DFT results

Formula & Space group & System & Functional & Remark & Result & measured \\
\hline
CrTe & - & film with its surfaces parallel to the (10$\bar{1}$0) planes, approximately 10 Å thick, with S on the outermost Te sites & r2SCAN+rVV10 & - & net magnetic moment 2.00 μB per atom & - \\
HfRu2IrO8 & P2/m & N substituting for O (next to 2 Ir and 1 Ru), 6.25% N & rev-vdW-DF2 & - & density of states within about 0.4 eV of the Fermi level 0.566 states/eV per atom & - \\
hexagonal AlInO$_3$ & P6$_3$/mmc & (10$\bar{1}$0) slab, film thickness 11.3 Å & PBEsol & - & mean distance to the nearest neighbour 1.913 Å; distance between the film's outermost nuclei 10.54 Å; shortest distance between two atoms 1.750 Å & - \\
monoclinic HfNi$_4$W & C2/m & (100) slab, film thickness 11.7 Å & PBE & - & work function 4.23 eV & - \\
hexagonal Al$_6$TaTi & P$\bar{6}$m2 & neutral Ti-on-Al antisite (Ti$_{Al}$) (site 1 of 2), 24 atoms/cell & PBE & - & density of states within about 0.4 eV of the Fermi level 0.586 states/eV per atom & - \\
monoclinic GeS$_2$Se$_2$Sn & Pm & ultrathin sheet, layer number N = 1 & PBE+D3(BJ) & - & calculated band gap 0.41 eV & - \\
SrPbTi2O6 & Fm-3m & - & PBE & - & shear modulus (Hill average) 99.03 GPa; Young's modulus (Hill average) 249.0 GPa; highest zone-centre vibration of the computed cell 781.4 cm⁻¹; Poisson's ratio (Hill average) 0.257; longitudinal speed of sound in a polycrystal 6.812 km/s; transverse speed of sound in a polycrystal 3.895 km/s & - \\
lonsdaleite (C) & - & (0001) slab, 10.4 Å layer with hydrogen surface passivation & PBE & - & ionization potential 3.26 eV & - \\
orthorhombic Ge$_2$NiPd & Pmc2$_1$ & (010) slab, film thickness 6.0 Å & PBEsol & - & work function 4.31 eV & - \\
MnP-type GeNi & - & (100) slab, film thickness 10.6 Å & r2SCAN+rVV10 & - & density of states within about 0.2 eV of the Fermi level 0.413 states/eV per atom & - \\
Hf5Co4Ni & P4/mmm & Sc substituting for Hf (site 3 of 3), 10% Sc & PBEsol & - & density of states within about 0.4 eV of the Fermi level 0.924 states/eV per atom; spin polarisation near the Fermi level -0.86 % & - \\
cubic Pt & Fm$\bar{3}$m & (001) slab, film thickness 3.9 Å & r²SCAN & - & mean distance to the nearest neighbour 2.718 Å; distance between the film's outermost nuclei 1.873 Å; shortest distance between two atoms 2.718 Å & - \\
LiIn & Pm-3m & (110) surface, 18.9 Å film & r²SCAN & - & surface energy 0.42 J/m² & - \\
orthorhombic CdCl$_2$ & Pnnm & - & r²SCAN & - & calculated smallest direct gap 3.394 eV & CdCl2 (R-3m): band gap = 6.4 eV (single crystal, near-normal-incidence reflectance) \\
tetragonal Cl$_2$CsRb & P4/mmm & - & PBEsol & - & lowest optical phonon at the zone centre (negative if imaginary) 33.72 cm⁻¹; mean electronic relative permittivity 2.454; long-wavelength refractive index (mean over directions) 1.567; birefringence (extraordinary less ordinary index) 0.000 & - \\
Fe2P-type GePt$_2$ & P$\bar{6}$2m & (10$\bar{1}$0) slab, film thickness 5.9 Å & PBEsol & - & work function 5.14 eV & - \\
wurtzite AlAs & P6$_3$mc & (11$\bar{2}$0) slab, film thickness 8.0 Å & WC & - & ionization potential 5.47 eV & AlAs (F-43m): ionisation energy = 6 eV \\
monoclinic FeS$_4$Ti$_2$ & C2/m & - & RPBE & - & density of states within about 0.2 eV of the Fermi level 0.518 states/eV per atom & - \\
anatase HfO2 & I41/amd & (110) surface, 7.1 Å film & HSE06@PBE & - & calculated band gap 5.01 eV & bulk HfO2 (phase not stated): band gap = 5.5 eV (approximate) \\
tetragonal CaGa$_3$Si & I4mm & (100) slab, film thickness 4.5 Å & PBE+D3 & doubtful: it includes the strain energy of another functional's geometry & surface energy 0.82 J/m² & - \\
tetragonal GaInN$_2$ & P$\bar{4}$m2 & - & GFN1-xTB (tight binding) & - & highest zone-centre vibration of the computed cell 444.4 cm⁻¹; energy of mixing from GaN and InN in the F-43m structure -63.43 meV/atom & - \\
MnFe5 & P-3m1 & - & PBEsol & - & lattice constant a 3.952 Å; lattice constant c 4.840 Å & - \\
monoclinic In$_4$S$_2$SeTe & Cm & ultrathin sheet, 2 monolayers & PBE+D3(BJ) & doubtful & electron affinity 4.73 eV & - \\
Ag2Se & P212121 & As substituting for Se, 1 in 8 & BLYP+D3 & - & calculated gap between filled and empty levels 0.000 eV & - \\